Calculated properties

Task: estimate the HISS result for Ag2FeGeSe4 (space group No. 31) (remark: not the ground state).
Answer: calculated energy band gap 1.63 eV

Q: What does mBEEF give for Mo2IrCo5 (space group No. 38)?
A: The net magnetization is 0.48 μB/atom.

Q: What does GGA-PBEsol give for Ga3Al3N4Sb2 (space group P3m1)?
A: The electronic density of states near the Fermi level (within about 0.4 eV) is 0.197 states/eV per atom.

Q: What does r2SCAN meta-GGA give for Rb4CdAs2 (space group R-3m) (on the lattice of K4CdAs2)?
A: The directionally averaged hole effective mass (harmonic mean) is 1.680 mₑ, the polycrystalline shear modulus in the Voigt-Reuss-Hill approximation is 7.10 GPa, the Young's modulus E in the Hill approximation is 19.31 GPa, the elastic constant C11 is 34.81 GPa and the elastic constant C12 is 18.24 GPa.

Q: What does BEEF-vdW give for Sc6Sn2S (space group No. 164)?
A: The mean atomic volume is 22.1 Å3/atom.

Q: What does GGA-PBEsol give for Nb2PtCo3 (space group No. 166)?
A: The mean atomic volume is 13.2 Å3/atom.

Q: What does HSE06 hybrid DFT give for Cr3Pt12Al (space group No. 123) (remark: doubtful: it includes the strain energy of another functional's geometry)?
A: The ΔHf is -0.47 eV/atom.

Task: estimate the r2SCAN+SOC result for lanthanum zirconium oxide (space group No. 227) (at p = 6 GPa).
Answer: mean atomic volume 13.9 Å3/atom
Experiment gives La2Zr2O7 (Fd-3m) at ambient pressure a volume of 14.26 Å³/atom (diffraction).

Q: What does r2SCAN meta-GGA give for Fr4Mg2Se3O (space group Cm)?
A: The ΔHf is -1.51 eV/atom.

Task: estimate the HSE06+D3 result for C4H5IN2O (space group No. 2) (-4.5% biaxial strain parallel to (010), zero out-of-plane strain).
Answer: average nearest-neighbour interatomic distance 1.239 Å, d_min(O–first shell) 1.340 Å and longest O–neighbour distance in the first coordination sphere 1.396 Å

Task: estimate the r2SCAN meta-GGA result for Ca4Zr3O10 (space group No. 139).
Answer: calculated direct band gap 4.020 eV

Q: What does r2SCAN meta-GGA give for Mn5Si3 (space group No. 193) (+0.5% biaxial strain parallel to (0001))?
A: The out-of-plane strain ε⊥ for the (0001) orientation is -0.287 %.

Task: estimate the GGA-PBEsol result for Y2TeS (space group No. 160).
Answer: polycrystalline longitudinal elastic wave velocity vl 5.069 km s⁻¹, aggregate shear-wave velocity VS 2.927 km s⁻¹ and Debye temperature (elastic) 335.6 K

Q: What does GGA-PBEsol give for Ru3In2B2 (space group No. 65)?
A: The lowest optical-branch frequency at the BZ center (negative for an imaginary mode) is 43.31 cm^-1.

Q: What does HISS give for Cd3Zn2S2Te3 (space group No. 44)?
A: The calculated energy band gap is 1.90 eV.

Q: What does PET-MAD-S 1.6 (machine-learned potential) give for In6P3AsSb2 (space group No. 156)?
A: The mean atomic volume is 29.0 Å3/atom.